{"compound": "WCd7Zn8Sn16Sb32", "space_group": "No. 81", "method": "r2SCANh", "V/N [Å3/atom]": 33}
{"compound": "MnFe2Ga3", "space_group": "No. 65", "system": "(131) surface", "method": "RPBE", "RPBE adsorption energy of H [eV]": -0.19, "RPBE adsorption energy of N [eV]": 0.25, "ΔE_H* − ΔE_N* (RPBE) [eV]": -0.44}
{"compound": "AgMgGaSe3", "space_group": "No. 8", "method": "r2SCAN+rVV10", "G-modulus [GPa]": 15, "modulus of elasticity [GPa]": 42}
{"compound": "orthorhombic calcium stannate", "method": "r2SCAN+rVV10", "V/N [Å3/atom]": 12, "experiment": "volume = 12.42 Å³/atom (diffraction)"}
{"compound": "YBi2O4Cl", "space_group": "No. 123", "method": "r2SCAN", "V/N [Å3/atom]": 17, "experiment": "volume = 16.46 Å³/atom (diffraction)"}
{"compound": "V2Mo2C3", "space_group": "No. 12", "system": "isolated In solute atom", "method": "r2SCAN", "solution energy of In on the Mo site [eV]": 2.80, "Mo-site substitutional solution enthalpy of In at solute saturation [eV]": 2.86, "ΔV per In-for-Mo substitution [Å^3]": 4.7}
{"compound": "silver aluminum telluride", "space_group": "No. 122", "method": "r2SCAN", "net spin moment [μB/atom]": 0.0}
{"compound": "GdRu4Sn4Sb2", "space_group": "No. 121", "system": "(112) surface", "method": "r2SCAN", "γ_surf [J/m^2]": 1.3}
{"compound": "Zn2SeS", "space_group": "P-4m2", "method": "HSE06", "calculated E_g (direct) [eV]": 2.82, "calculated E_g^SOC [eV]": 2.71}
{"compound": "FeAlTiO5", "space_group": "Cmc21", "method": "r2SCAN+U", "net spin moment [μB/atom]": 0.0}
{"compound": "InAsTe", "space_group": "No. 62", "method": "r2SCAN", "ion-clamped dielectric constant (r²SCAN)": 12.50}
{"compound": "La2InN", "space_group": "No. 63", "method": "r2SCAN", "enthalpy of formation [eV/atom]": -1.1}
{"compound": "trigonal GST-147", "system": "no spin", "method": "r2SCAN+D4", "G-modulus [GPa]": 21.2, "modulus of elasticity [GPa]": 51.8}
{"compound": "MnCu3", "space_group": "No. 221", "system": "(111) surface", "method": "r2SCAN", "meta-GGA (r2SCAN) adsorption energy for *F [eV]": -0.721}
{"compound": "Mg13Pt2", "space_group": "No. 2", "system": "compare: mixture", "method": "LDA", "DFT-LDA atomic volume [Å3/atom]": 20.29, "LDA formation energy [eV/atom]": -0.279}
{"compound": "La8Hf15MoIr16", "space_group": "P-4m2", "system": "no spin", "method": "r2SCAN", "enthalpy of formation [eV/atom]": -0.9}
{"compound": "Sr3ZnV12O32", "space_group": "No. 8", "system": "pH: 7", "method": "a Pourbaix diagram (r2SCAN+U, with tabulated energies of ions and oxides)", "Gibbs free energy relative to the stable Pourbaix phases at 1.23 V and pH 7 [eV/atom]": 0.13, "atomic fraction lost to dissolution or gas evolution at pH 7 and 1.23 V (excluding O and H) [%]": 100, "volume of oxygen-bearing solid decomposition products relative to the original volume at 1.23 V and pH 7": 0.0}
{"compound": "BaSr2PbF8", "space_group": "No. 139", "method": "HSE06", "calculated E_g (direct) [eV]": 6.97, "calculated E_g^SOC [eV]": 6.20}
{"compound": "BaSrLuBiO6", "space_group": "Pc", "method": "r2SCAN", "STH level depth [eV]": 1.25, "self-trapping energy of the hole polaron [eV]": 0.333}
{"compound": "AgCuHgSiSe4", "space_group": "I-4", "system": "Cr on Si's site", "method": "the study of a defect (r2SCAN, against HSE06's band edges)", "mid-gap defect formation energy in the most favourable chemical-potential limit [eV]": 0.99}
{"compound": "HfNiGe", "space_group": "No. 62", "method": "r2SCANh", "net spin moment [μB/atom]": 0.0}
{"compound": "ordered Mg0.5Hg0.5SiAs2", "space_group": "No. 82", "system": "Ge_As defect", "method": "r2SCAN, against HSE06's band edges", "donor ionization energy [eV]": 1.38, "deepest defect energy level (above the VBM or below the CBM, whichever is closer) [eV]": 0.55, "acceptor ionization energy [eV]": 0.55, "classical barrier for nonradiative carrier capture [eV]": 0.58, "acceptor PL peak energy [eV]": 0.71}
{"compound": "o-hafnium oxide", "space_group": "No. 29", "method": "r2SCAN", "calculated E_g (direct) [eV]": 5.16, "experiment": "HfO2 (monoclinic, P21/c): smallest direct gap = 5.61 eV (powder, 300 K, diffuse reflectance)"}
{"compound": "MgSnP2", "space_group": "I-42d", "system": "(110) surface", "method": "r2SCAN", "ionization potential [eV]": 5.7}
{"compound": "ordered Mg0.5Hg0.5O", "space_group": "No. 166", "method": "r2SCAN, without spin-orbit coupling, over all directions", "electron effective mass m* [m0]": 0.48}
{"compound": "ZrTiPd", "space_group": "No. 38", "method": "a learned potential, on slabs that it relaxed and DFT didn't", "Wulff-averaged surface energy from slabs optimized by a machine learning interatomic potential without DFT relaxation [J/m^2]": 2.13, "area fraction of the dominant facet family in the Wulff shape (MLIP-relaxed slabs, no DFT relaxation) [%]": 15.8, "equilibrium morphology flatness from MLFF-optimised slabs without DFT re-optimisation": 1.02, "elongation of the equilibrium crystal shape from slabs relaxed with a machine-learned potential rather than DFT": 1, "sphericity Ψ of the Wulff construction from slabs optimized with a machine-learned interatomic potential and not with DFT": 0.98}
{"compound": "BaW2O6(TeO3)", "space_group": "No. 62", "method": "r2SCAN", "net spin moment [μB/atom]": 0.0}
{"compound": "Hf3Sn", "space_group": "No. 139", "system": "(114) surface", "method": "r2SCAN", "γ_surf [J/m^2]": 1.8}
{"compound": "SrIn2Bi2", "space_group": "No. 194", "method": "PBEsol", "bulk modulus B_0 [GPa]": 34}
{"compound": "BeAlB", "space_group": "No. 216", "method": "r2SCAN", "net spin moment [μB/atom]": 0.0}
{"compound": "Cu2CdGeTe2Se2", "space_group": "No. 5", "system": "(111) surface", "method": "r2SCAN", "remark": "may be polar", "γ_surf [J/m^2]": 0.4}
{"compound": "Pr2Rh3Si", "space_group": "R-3m", "method": "r2SCAN", "enthalpy of formation [eV/atom]": -0.9}